DFT results

Formula & Space group & Functional & Volume per atom [Å3/atom] & experiment \\
\hline
triclinic Ca$_2$As$_2$O$_7$ & P$\bar{1}$ & DFT (r2SCAN) & 13.0 & - \\
orthorhombic intermetallic NiPd$_3$Sn$_2$ & Ibam & DFT (r2SCAN) & 16.8 & - \\
hexagonal intermetallic Hf$_3$Zr$_3$FeGa$_2$ & P$\bar{6}$2m & DFT (r2SCAN) & 19.5 & - \\
monoclinic thallium silver manganese bromide (TlAgMn$_2$Br$_6$) & C2/c & r²SCAN+U+rVV10 & 31.7 & - \\
rhombohedral CuBiP$_2$Se$_6$ & R$\bar{3}$ & r²SCAN+rVV10 & 25.2 & volume 24.65 Å³/atom (293 K, diffraction) \\
monoclinic nickel bismuth telluride (Ni$_3$Bi$_2$Te$_2$) & C2/m & r²SCAN+rVV10 & 22.0 & - \\
orthorhombic intermetallic Ba$_3$In$_{11}$ & Immm & DFT (r2SCAN) & 30.1 & - \\
monoclinic intermetallic Ca$_2$PdSn$_3$ & Cm & DFT (r2SCAN) & 25.4 & - \\
Cs2RbTlBr6 & P21/c & r²SCAN+rVV10 & 39.7 & - \\
Rb3Na2AgF9 & C2/m & DFT (r2SCAN) & 16.2 & - \\
hexagonal calcium magnesium copper phosphide (Ca$_2$Mg$_2$CuP$_3$) & P6$_3$/mmc & DFT (r2SCAN) & 20.2 & - \\
triclinic C$_{12}$H$_{16}$Br$_2$O$_2$ & P$\bar{1}$ & r²SCAN+rVV10 & 9.7 & - \\
monoclinic C$_5$H$_4$CdN$_2$O$_5$ & P2$_1$/c & r²SCAN+rVV10 & 9.4 & volume 9.79 Å³/atom (295 K, diffraction) \\
monoclinic sodium samarium thulium oxide (Na$_3$SmTm$_2$O$_6$) & C2/m & DFT (r2SCAN) & 13.7 & - \\
monoclinic Ba$_4$GeI$_4$ & C2/m & r²SCAN+rVV10 & 46.7 & - \\
tetragonal intermetallic MoCo$_3$Ni$_4$ & I4/mmm & DFT (r2SCAN) & 11.2 & - \\
rhombohedral intermetallic Ca$_2$YAg$_9$ & R$\bar{3}$m & DFT (r2SCAN) & 21.0 & - \\
Sr3CaMg2 & P4/mmm & DFT (r2SCAN) & 41.3 & - \\
Ca2PoI2 & P-3m1 & r²SCAN+rVV10 & 38.1 & - \\
Mg2Ag8Sb & C2/m & DFT (r2SCAN) & 18.2 & - \\
VRhGe & P4/nmm & DFT (r2SCAN) & 14.2 & - \\
tetragonal lanthanum yttrium manganese silicide (LaY$_3$Mn$_4$Si$_4$) & P4mm & DFT (r2SCAN) & 20.1 & - \\
hexagonal lead telluride (PbTe) & P6$_3$/mmc & r²SCAN+rVV10 & 34.7 & PbTe (Fm-3m): volume 33.60 Å³/atom (diffraction) \\
orthorhombic intermetallic Sc$_6$Ru$_2$Al & Immm & DFT (r2SCAN) & 20.7 & - \\